Simulation summary

KPb4Se5 (I4/m)
functional: r2SCAN, from the Fermi surface
mean plasma frequency: 2.27 eV

BaGeSi3O9 (P-6c2, No. 188)
functional: DFT-r2SCAN
magnetic moment: 0.00 μB/atom

Ti2ReB2 (P4/mbm, No. 127)
functional: DFT-r2SCAN
formation energy: -0.91 eV/atom

Zn2TiO4 (P4322)
functional: DFT-HSE06
theoretical band gap: 4.18 eV
expt.: Zn2TiO4 (cubic inverse spinel, Fd-3m): optical gap 3.56 eV (direct Tauc plot, phase assigned within multiphase powder, diffuse reflectance Tauc plot)

Pr12Ni6Zn (Im-3, No. 204)
functional: isotropic Eliashberg theory in r2SCAN
superconducting temperature by isotropic Eliashberg theory in r2SCAN, with any correction for spin-orbit coupling: 1.7 K

Ra2ZrS4 (I4/mmm, No. 139)
functional: r2SCAN+rVV10
lattice thermal conductivity along a at 300 K by the Boltzmann equation in r2SCAN: 2.32 W/(m K)
lattice thermal conductivity along b at 300 K by the Boltzmann equation in r2SCAN: 2.32 W/(m K)
lattice thermal conductivity along c at 300 K by the Boltzmann equation in r2SCAN: 1.50 W/(m K)
free path beyond which half of the heat is carried at 300 K by the Boltzmann equation in r2SCAN: 7.0 nm
mean lattice thermal conductivity with one isotope of each element at 300 K by the Boltzmann equation in r2SCAN: 2.06 W/(m K)
share of the heat-carrying phonons' scattering that is by four-phonon collisions at 300 K by the Boltzmann equation in r2SCAN: 12.0 %

Ag3In(PO4)2 (C2/m)
functional: BSE on r2SCAN
linear dichroism of the P K edge: 0.51 Mb
depth of the P K edge's first peak under the conduction band by the Bethe-Salpeter equation: -3.5 eV

TiFeCoAl (F-43m)
functional: r2SCAN+rVV10
magnetic moment: 0.00 μB/atom

Cu2ZnGeSe2S2 (Pmn21, No. 31)
functional: r2SCANh
theoretical band gap: 1.36 eV
expt.: Cu2ZnGeSe2S2 (alloy, I-4): band gap 1.69 eV (film, external quantum efficiency edge)

La2Au3In5 (Cmc21, No. 36)
functional: isotropic Eliashberg theory in r2SCAN
superconducting temperature by isotropic Eliashberg theory: 1.0 K

ScZnAl2 (P4/mmm, No. 123)
functional: DFT-r2SCAN
product of λ and the phonons' mean square energy in r2SCAN, with any correction for spin-orbit coupling: 144 meV²
logarithmic mean energy of the phonons that couple in r2SCAN, with any correction for spin-orbit coupling: 23.1 meV

In6WO12 (R-3)
functional: derived from AMSET without the carriers' screening of phonons (r2SCAN's bands fitted to HSE06's, with spin-orbit coupling), and from the phonons' Boltzmann equation (r2SCAN)
peak figure of merit with electrons at 900 K for the lattice scaled from 300 K: 0.1087

Ba3GaN3 (P63/m)
functional: DFT-HSE06
formation energy: -0.52 eV/atom

Nb3Cr3N (Fd-3m)
functional: DFT-r2SCAN
largest atomic moment: 1.08 μB
magnetisation: 0.08 T
size of the spin polarisation at Fermi level: 42 %

CaEr2Fe4Ge4 (Immm, No. 71)
functional: DFT-r2SCAN
density: 7.61 g/cm³
energy above competing phases: 63 meV/atom
states at Fermi level: 0.43 per eV per atom

HfSiO4 (I41/amd)
functional: r2SCANh
volume: 10.7 Å³/atom
expt.: volume 10.73 Å³/atom (diffraction)

Ag2HgSI2 (Cmc21, No. 36)
functional: DFT-r2SCAN
magnetic moment: 0.00 μB/atom

Y9Mg4Co (P63/mmc, No. 194)
functional: DFT-r2SCAN
width of the hyperbolic range of photon energy: 0.00 eV
chroma C*: 1
lightness L*: 79.4
redness a*: 0.00
yellowness b*: 1
least plasma energy over polarisations: 1.16 eV

wurtzite BeTe
functional: DFT-HSE06
magnetic moment: 0.00 μB/atom

Ga4GeSb2Se (I-42m, No. 121)
functional: r2SCANh
theoretical least direct gap: 0.79 eV
density: 5.35 g/cm³
energy above competing phases: 28 meV/atom

FeGeSi30 (P1, No. 1)
functional: DFT-r2SCAN
magnetic moment: 0.00 μB/atom

Ti3N2 (Immm, No. 71)
functional: DFT-r2SCAN
density: 5.03 g/cm³
energy above competing phases: 4 meV/atom
cohesive energy: 6.40 eV/atom
states at Fermi level: 0.46 per eV per atom

Cu2BeGeS4 (I-4, No. 82)
functional: DFT-HSE06
theoretical band gap: 2.36 eV

NbPd2Te3 (P21/m, No. 11)
functional: r2SCAN+rVV10
density: 7.72 g/cm³
energy above competing phases: 12 meV/atom
cohesive energy: 4.30 eV/atom
states at Fermi level: 0.47 per eV per atom

TmIrSn (P-62m, No. 189)
functional: DFT-r2SCAN
density: 13.01 g/cm³
energy above competing phases: -123 meV/atom
states at Fermi level: 0.59 per eV per atom

Ti3Sn7O20 (Cmmm, No. 65)
functional: r2SCANh, of the electrons alone, at long wavelengths
birefringence: 0.137
refractive index: 2.116

Bi3Cu2Sb3O14 (R-3m, No. 166)
functional: DFT-r2SCAN
density: 7.99 g/cm³
cohesive energy: 4.15 eV/atom
states at Fermi level: 0.09 per eV per atom

AuGaSn (P4/nmm)
functional: r2SCAN, from the Fermi surface
mean plasma frequency: 6.40 eV

MnFeB2 (P21/m)
functional: DFT-r2SCAN
ratio of the second-greatest to the greatest of the three principal plasma energies: 0.85
share of sunlight that a flat surface absorbs: 43 %
transmittance of daylight through a film 10 nm thick: 24 %
plasmonic quality −ε1/ε2 at 633 nm: 0.03
reflectance at 633 nm: 55 %
contrast of the reflectance between polarisations at 633 nm: 11 points

Ti4SiC2 (P63/mmc), (0001) surface
functional: DFT-r2SCAN
surface energy: 2.01 J/m2

Pd2B (Pnnm, No. 58)
functional: DFT-r2SCAN
bulk modulus: 186 GPa

K2SnS3 (P-1, No. 2), (110) surface
functional: DFT-r2SCAN
surface energy: 0.17 J/m2